Calculated properties

We ran CHGNet 0.3.0 (machine-learned potential) on Al₄Se₄TeS (Pmm2) (+3% (100) biaxial strain) and found that its energy relative to the unstrained cell is 4.483 meV/atom and its mean in-plane stress, positive in tension is 0.835 GPa. We ran PBEsol+D3(BJ) on SrAgTeCl (P4/nmm) (remark: doubtful: the result may have an error that comes from the set-up or the analysis) and found that its electron effective mass is 0.27 m_e. We ran DFT-PBEsol on SrAu₂GeO₄ (I222) and found that its density is 8.021 g/cm³, its lattice constant b is 6.626 Å and its lattice constant c is 6.809 Å. We ran MACE-MPA-0+D3(BJ) (machine-learned potential) on LuAl₂CNO (R3̄m) and found that its lowest optical phonon at the zone centre (negative if imaginary) is 67.64 cm⁻¹. When CrIr3 (P63/mmc) (+1.5% uniaxial strain along [0001]) is calculated with DFT-r2SCAN (remark: doubtful), the orbital moment of the most magnetic element is 0.072 μB, the energy relative to the unstrained cell is 5.037 meV/atom and the uniaxial stress, positive in tension is 7.544 GPa. When In₂Ga₃As₂Sb₃ (R3m) is calculated with GAM (remark: doubtful: it includes the strain energy of another functional's geometry), the formation energy is -0.10 eV/atom. We ran DFT (LDA) on LiTlBr₂Cl₂ (Cm) (remark: doubtful: it includes the strain energy of another functional's geometry) and found that its formation energy is -1.19 eV/atom. When NbCr₃Al₂C₂ (P3m1) (-1% (0001) biaxial strain) is calculated with DFT-r2SCAN, the strain normal to the (0001) plane is 0.680 %. We ran MACE-MPA-0 (machine-learned potential) on NiCu₂Sn₄ (R3̄m) and found that its shear modulus (Hill average) is 27.08 GPa, its Young's modulus (Hill average) is 72.12 GPa, its elastic constant C11 is 102.4 GPa, its elastic constant C12 is 57.87 GPa, its elastic constant C13 is 53.07 GPa and its elastic constant C33 is 110.5 GPa. When La₄Ti₃O₁₂ (R3̄) (+0.8% (0001) biaxial strain) is calculated with DFT-PBEsol (remark: doubtful), the electron effective mass is 1.58 m_e. In experiments on SrHfO3 (Pnma), the formation enthalpy is -1784 kJ/mol (298 K, Kubaschewski's thermochemical tables). When SrHfO3 (Cmcm) is calculated with MACE-MPA-0 (machine-learned potential), the formation energy is -3.55 eV/atom. We ran DFT-r2SCAN on ordered AlAs₀.₈Sb₀.₂ (I4̄) (ε = +2.25% along [001], all other strain components zero) and found that its hole mass (harmonic mean over directions) is 0.260 m_e, its energy relative to the unstrained cell is 4.117 meV/atom and its uniaxial stress, positive in tension is 2.429 GPa. We ran DFT-HSE06 on Mn₃FePdNi₃ (P4mm) and found that its calculated band gap is 0.00 eV. We ran DFT-HSE06 on ErCoC (P42/mmc) (+0.8% uniaxial strain along [100]) and found that its calculated band gap is 0.00 eV. Experimentally, Ag (Fm-3m) has a volume of 17.06 Å³/atom (diffraction). We ran DFT (LDA) on Ag (Im3̄m) and found that its volume is 16.3 Å³/atom. We ran DFT-r2SCAN on Cd3STe2 (Imm2) (-2% biaxial strain in the (001) plane) (remark: doubtful) and found that its hole mass (harmonic mean over directions) is 0.229 m_e. When Ta4Fe2NiPtSn4 (I-4) is calculated with DFT (LDA), the hole mass (harmonic mean over directions) is 1.154 m_e. We ran DFT-r2SCAN on Pb₂CdSnTe₄ (P4mm) (ordered P4mm structure with 29% unlike-atom pairs) and found that its lattice constant a is 4.538 Å, its lattice constant c is 12.69 Å, its density is 7.346 g/cm³ and its mean distance to the nearest neighbour is 3.085 Å. When Cd₄PbS₅ (R3m) is calculated with DFT-r2SCAN, the volume is 27.2 Å³/atom. We ran WC on AgBC₄N₄ (P4̄3m) (at a pressure of 3 GPa) (remark: doubtful) and found that its hole mass (harmonic mean over directions) is 3.333 m_e. We ran optB88-vdW on Ta₄Au (Fmmm) and found that its density of states within about 0.2 eV of the Fermi level is 0.964 states/eV per atom. We ran DFT-r2SCAN on Ni₂Au₃CuSn₆ (P3̄1m) (+0.5% (0001) biaxial strain) and found that its lattice constant a is 7.230 Å, its lattice constant c is 5.296 Å, its density is 10.28 g/cm³, its mean distance to the nearest neighbour is 2.646 Å, its shortest distance from Au to its first shell of neighbours is 2.648 Å and its longest distance from Au to its first shell of neighbours is 2.882 Å. We ran RPA@r2SCAN on AlTaNb₂W₄ (C2/m) and found that its formation energy is -0.03 eV/atom. We ran MN12-SX on CsGaTe₂ (Ama2) ([100], [001] shear strain component = +0.75%) and found that its calculated smallest direct gap is 2.016 eV.